* Be (space group P63/mmc): revTPSS bulk modulus 123 GPa; vs expt.: bulk modulus 117 GPa (compressibility)
* cubic AlAs: PBEsol bulk modulus 72 GPa; vs expt.: bulk modulus 77 GPa (zincblende)
* YAB (Al3B4O12Y) (space group R32): r²SCAN+D3 bulk modulus 209 GPa
* Ca2N (space group R-3m): RPBE, Reuss's bound, as under hydrostatic pressure bulk modulus 30 GPa; vs expt.: bulk modulus 45 GPa (synchrotron powder XRD in a diamond-anvil cell at room temperature)